According to r²SCAN, Co3Al2 (P4/mmm) has a unit cell dimension a of 2.818 Å, a unit cell dimension c of 14.26 Å, a mass per unit volume of 6.766 g cm⁻³ and an average nearest-neighbour interatomic distance of 2.437 Å. At the HSE06 level, Sr2Ca2As2Se (I4/mmm) (1 GPa) shows a unit cell dimension a of 5.200 Å, a unit cell dimension c of 16.26 Å, a mass per unit volume of 3.658 g cm⁻³, an average nearest-neighbour interatomic distance of 2.845 Å and a mean bond length between the As site and its 9 nearest neighbours of 3.503 Å. At the r²SCAN level, Zr3AlN (Cmcm) (+0.8% biaxial strain in the (010) plane) shows a unit cell dimension a of 3.399 Å, a cell length b of 11.47 Å, a unit cell dimension c of 9.059 Å, a mass per unit volume of 5.916 g cm⁻³, an average nearest-neighbour interatomic distance of 2.403 Å and a min. N–1NN distance of 2.268 Å. In the lab, Zr3AlN (Cmcm) shows a = 3.369, b = 11.498, c = 8.982 Å (single crystal, single-crystal X-ray diffraction, on the paper's own axes). At the r2SCAN+rVV10 level, massicot (PbO) (4 GPa) shows a unit cell dimension a of 5.639 Å, a cell length b of 5.254 Å, a unit cell dimension c of 4.694 Å, a mass per unit volume of 10.66 g cm⁻³, an average nearest-neighbour interatomic distance of 2.227 Å and a min. Pb–1NN distance of 2.227 Å. In the lab, PbO (Pbcm) shows a = 5.489, b = 5.891, c = 4.775 Å (diffraction, on the paper's own axes). In the lab, PbO (yellow, orthorhombic (massicot), Pbcm) at ambient pressure shows a density of 9.64 g/cm³ (303 K, X-ray). At the r2SCAN+rVV10 level, Pt5SSe4Te5 (P3m1) shows a unit cell dimension a of 3.894 Å, a unit cell dimension c of 25.57 Å, a mass per unit volume of 9.701 g cm⁻³ and an average nearest-neighbour interatomic distance of 2.602 Å. According to r2SCAN+rVV10, AlGa5N5As (P3m1) has a unit cell dimension a of 3.282 Å, a unit cell dimension c of 16.48 Å, a mass per unit volume of 5.622 g cm⁻³, an average nearest-neighbour interatomic distance of 1.974 Å, a min. Al–1NN distance of 1.869 Å and a maximum first-shell bond length around aluminum of 1.869 Å. According to HSE06, La4PtO8 (Cmmm) (1.5 GPa) has a unit cell dimension a of 5.483 Å, a cell length b of 12.58 Å, a unit cell dimension c of 5.360 Å, a mass per unit volume of 7.891 g cm⁻³, an average nearest-neighbour interatomic distance of 2.124 Å and a min. O–1NN distance of 1.956 Å. According to HSE06, AgCuCdSiTe4 (I-4) (+1.6% biaxial strain in the (001) plane) has a unit cell dimension a of 6.359 Å, a unit cell dimension c of 11.95 Å, a mass per unit volume of 5.651 g cm⁻³, an average nearest-neighbour interatomic distance of 2.624 Å, a min. Ag–1NN distance of 2.785 Å and a maximum first-shell bond length around silver of 2.785 Å. At the r²SCAN level, Cs2CaMn2Te4 (C2/m) shows a unit cell dimension a of 17.23 Å, a cell length b of 4.565 Å, a unit cell dimension c of 9.014 Å, a mass per unit volume of 4.578 g cm⁻³, an average nearest-neighbour interatomic distance of 3.018 Å and a β (conventional cell) of 108.7 degrees. According to r2SCAN+D3(BJ), Hf2ZrS4Te2 (P3m1) has a unit cell dimension a of 3.733 Å, a unit cell dimension c of 18.64 Å, a mass per unit volume of 6.141 g cm⁻³ and an average nearest-neighbour interatomic distance of 2.619 Å. At the PBEsol level, NpB2C (R-3m) shows a unit cell dimension a of 6.503 Å, a unit cell dimension c of 10.48 Å, a mass per unit volume of 10.54 g cm⁻³ and an average nearest-neighbour interatomic distance of 1.731 Å. Experiment gives it a = 6.532, c = 10.769 Å (ThB2C type). At the PBEsol level, HgZn5S5Se (P3m1) shows a unit cell dimension a of 3.866 Å, a unit cell dimension c of 19.20 Å, a mass per unit volume of 5.122 g cm⁻³ and an average nearest-neighbour interatomic distance of 2.347 Å. According to PBEsol, ordered Hf0.5Zr0.5O2 (I4_1/a) ((001)-plane biaxial strain: +0.5%) has a unit cell dimension a of 5.074 Å, a unit cell dimension c of 10.29 Å, a mass per unit volume of 8.371 g cm⁻³, an average nearest-neighbour interatomic distance of 2.064 Å, a min. Hf–1NN distance of 2.061 Å and a maximum first-shell bond length around hafnium of 2.061 Å. At the PBEsol level, Co2Pt2NiAl5 (Amm2) (uniaxial strain ε = +1.2% along [010]) shows a unit cell dimension a of 2.882 Å, a cell length b of 4.202 Å, a unit cell dimension c of 20.97 Å, a mass per unit volume of 9.176 g cm⁻³, an average nearest-neighbour interatomic distance of 2.468 Å and a min. Pt–1NN distance of 2.550 Å. At the rVV10 level, C8H9NOS (P-1) (at 1.5 GPa) shows a unit cell dimension a of 5.507 Å, a cell length b of 7.938 Å, a unit cell dimension c of 9.132 Å, a mass per unit volume of 1.560 g cm⁻³ and an average nearest-neighbour interatomic distance of 1.155 Å. According to HSE06+D3, α-oxygen (O) (3 GPa) has a unit cell dimension a of 5.447 Å, a cell length b of 3.096 Å, a unit cell dimension c of 3.987 Å, a mass per unit volume of 1.876 g cm⁻³, an average nearest-neighbour interatomic distance of 1.208 Å and a min. O–1NN distance of 1.208 Å. As measured, O2 (α, C2/m) at ambient pressure has a density of 1538 kg/m³. At the r²SCAN level, Sr3Sc2O7 (I4/mmm) ((001)-plane biaxial strain: +0.75%) shows a unit cell dimension a of 4.131 Å, a unit cell dimension c of 20.72 Å, a mass per unit volume of 4.365 g cm⁻³, an average nearest-neighbour interatomic distance of 2.198 Å, a min. O–1NN distance of 2.064 Å and a maximum first-shell bond length around oxygen of 2.089 Å. At the r²SCAN level, YPd5Se (P4/mmm) (uniaxial strain ε = -1.5% along [001]) shows a unit cell dimension a of 4.148 Å, a unit cell dimension c of 7.034 Å, a mass per unit volume of 9.602 g cm⁻³, an average nearest-neighbour interatomic distance of 2.656 Å, a min. Pd–1NN distance of 2.562 Å and a maximum first-shell bond length around palladium of 2.933 Å. According to HSE06+D3, C6H12N2O8 (P-1) has a unit cell dimension a of 6.092 Å, a cell length b of 6.096 Å, a unit cell dimension c of 7.369 Å, a mass per unit volume of 1.624 g cm⁻³ and an average nearest-neighbour interatomic distance of 1.095 Å. Measurements on it find a = 6.149, b = 6.198, c = 7.364 Å (single crystal, 120 K, single-crystal X-ray diffraction, on the paper's own axes). According to HSE06+D3, α-CF4 (C2/c) (at 8 GPa) (remark: doubtful: two programs disagree under rVV10) has a unit cell dimension a of 7.749 Å and a volume change of -28.94 %. As measured, CF4 (C2/c) has a = 8.435, b = 4.32, c = 8.48 Å (diffraction, on the paper's own axes). At the r2SCAN+D3(BJ) level, TiSe5 (Cmcm) (1 GPa) shows a unit cell dimension a of 3.546 Å, a cell length b of 13.14 Å, a unit cell dimension c of 12.05 Å, a mass per unit volume of 5.239 g cm⁻³, an average nearest-neighbour interatomic distance of 2.487 Å and a min. Se–1NN distance of 2.332 Å. At the PBEsol level, FeCoSe3 (Cmc2_1) shows a unit cell dimension a of 3.466 Å, a cell length b of 18.30 Å, a unit cell dimension c of 4.842 Å, a mass per unit volume of 7.607 g cm⁻³ and an average nearest-neighbour interatomic distance of 2.306 Å. At the r²SCAN level, TaMnNi5Rh (Pmmm) (-0.8% uniaxial strain along [010]) shows a unit cell dimension a of 3.672 Å, a cell length b of 5.095 Å, a unit cell dimension c of 5.169 Å, a mass per unit volume of 10.86 g cm⁻³, an average nearest-neighbour interatomic distance of 2.514 Å and a min. Mn–1NN distance of 2.547 Å. At the r²SCAN level, SrMnSb2 (P4/nmm) ((001)-plane biaxial strain: +1.5%) shows a unit cell dimension a of 4.472 Å, a unit cell dimension c of 11.57 Å, a mass per unit volume of 5.539 g cm⁻³, an average nearest-neighbour interatomic distance of 3.038 Å, a min. Sr–1NN distance of 3.449 Å and a maximum first-shell bond length around strontium of 3.872 Å. According to r²SCAN, Co2RhNi2Al5 (Amm2) has a unit cell dimension a of 2.846 Å, a cell length b of 4.085 Å, a unit cell dimension c of 20.45 Å, a mass per unit volume of 6.607 g cm⁻³, an average nearest-neighbour interatomic distance of 2.462 Å and a min. Rh–1NN distance of 2.490 Å. According to r²SCAN, D022-TiNi3 has a unit cell dimension a of 3.563 Å, a unit cell dimension c of 7.233 Å, a mass per unit volume of 8.101 g cm⁻³, an average nearest-neighbour interatomic distance of 2.519 Å and a shortest Ni nearest-neighbor distance of 2.519 Å. According to r²SCAN, ordered Hf0.5Zr0.5Ta2MoC3 (Pm) has a unit cell dimension a of 5.416 Å, a cell length b of 3.126 Å, a unit cell dimension c of 10.44 Å, a mass per unit volume of 11.99 g cm⁻³, an average nearest-neighbour interatomic distance of 2.197 Å and a β (conventional cell) of 100.0 degrees. At the PBEsol level, Fe6CoAl (P4/mmm) shows a unit cell dimension a of 3.948 Å, a unit cell dimension c of 5.761 Å, a mass per unit volume of 7.783 g cm⁻³ and an average nearest-neighbour interatomic distance of 2.427 Å. According to HSE06, LiAgCrO4 (I-4) has a unit cell dimension a of 5.087 Å, a unit cell dimension c of 8.118 Å, a mass per unit volume of 3.648 g cm⁻³ and an average nearest-neighbour interatomic distance of 1.785 Å. According to r2SCAN+D3(BJ), SbGaSeTe2 (R3m) (4 GPa) has a unit cell dimension a of 3.972 Å, a unit cell dimension c of 28.05 Å, a mass per unit volume of 6.832 g cm⁻³, an average nearest-neighbour interatomic distance of 2.795 Å, a min. Sb–1NN distance of 2.909 Å and a maximum first-shell bond length around antimony of 2.930 Å. At the HSE06 level, CdS (R3m) (at 6 GPa) shows a unit cell dimension a of 4.052 Å, a unit cell dimension c of 29.68 Å, a mass per unit volume of 5.117 g cm⁻³, an average nearest-neighbour interatomic distance of 2.478 Å, a min. S–1NN distance of 2.477 Å and a maximum first-shell bond length around sulfur of 2.481 Å. In experiments on CdS (greenockite, hexagonal, P63mc) at ambient pressure, the density is 4.82 g/cm³. At the r2SCAN+D3(BJ) level, NbS3 (Cmcm) shows a unit cell dimension a of 4.882 Å, a cell length b of 17.88 Å, a unit cell dimension c of 3.344 Å, a mass per unit volume of 4.303 g cm⁻³ and an average nearest-neighbour interatomic distance of 2.420 Å. When NbS3 (distorted ZrSe3 type, P-1) is measured, the density is 4.143 g/cm³.